First-principles data

optB86b-vdW predicts that Y4Se7 (P-42m) has a net magnetic moment μ of 0.0 μ_B/atom.
r2SCAN gives pyrochlore In2Ir2O7 (111) a r²SCAN adsorption energy of O of 1.134 eV, a ΔE_ads(OOH) at the r²SCAN level of 2.82 eV and a r2SCAN adsorption energy of O relative to that of OOH of -1.68 eV.
r2SCAN gives NaV3O8 (P21/m) a net magnetic moment μ of 0.0 μ_B/atom.
r2SCAN predicts that the (11-20) surface of Ta5N6 (P63/mcm) has a surface energy per unit area of 2.3 J/m².
DD-r²SCANH with spin-orbit coupling gives Mg2ZnTe3 (Cc) a DD-r2SCANH minimum direct gap minus fundamental gap of 0.00 eV.
r2SCAN gives Y3HfIr4 (P4/mmm) an elongation of the Wulff polyhedron of 1.01, a flatness of the Wulff construction of 1, a Wulff area fraction of the main facet family of 51 %, a weighted surface energy of the Wulff shape of 1.597 J/m², a formation energy at a particle size of 5 nm of -0.663 eV atom⁻¹ and a degree of sphericity of the equilibrium crystal habit of 0.94.
r2SCAN predicts that Ba8MnNb7O28 (Cm) (remark: the magnetic order is undecided) has a net magnetic moment μ of 0.0 μ_B/atom.
r2SCAN predicts that Mg6Ag3Cd (010) (P21/m) has a surface energy per unit area of 0.8 J/m².
r²SCAN+U predicts that a neutral O vacancy in ZnNi3B4O10 (P1) (O-rich) has a defect formation enthalpy ΔHf of 5.6 eV.
Experiment gives SrBe2N2 (I4/mcm) a volume of 11.93 Å³/atom (diffraction). r2SCAN gives SrBe2N2 (I4/mcm) a mean atomic volume of 12 Å^3/atom.
In the lab, CuAsSe (Pbcn) shows a density of 5.5 g/cm³ (single crystal, measured density). r²SCAN+rVV10 predicts that CuAsSe (Pnma) has a mass density of 5.70 g/cm^3, an E_hull (compound itself excluded from the hull) of -29 meV per atom, a crystal binding energy relative to isolated atoms of 3.46 eV atom⁻¹ and an electronic DOS g(EF) of 0.09 per eV per atom.
r2SCAN predicts that ZrFe4Al (110) (F-43m) has a surface energy per unit area of 2.2 J/m².
r²SCAN+rVV10 gives Mg2InTaO6 (R3) a net magnetic moment μ of 0.0 μ_B/atom.
r²SCAN (on a learned potential's structures, which DFT didn't relax again where its forces were small, with any size correction from that potential's own relaxations) gives Ba2MgMoO6 (Fm-3m) (ion: H, by: interstitial, directions: 1) a migration energy Em of H_i along the easiest route of 0.739 eV.
r2SCAN predicts that Ti4MnRu3 (P4/mmm) (remark: the magnetic order is undecided) has a largest local moment of 2.63 μ_B, a saturation magnetisation μ_0M_s of 0.11 T, a magnitude of the spin polarisation P at the Fermi energy of 23 % and a ferromagnetic stabilization energy relative to the lowest competing magnetic order of 0.0 meV per magnetic atom.
r2SCAN gives La18Mn8GaSb36 (C2) a shear modulus of 29 GPa and a modulus of elasticity in tension of 74 GPa.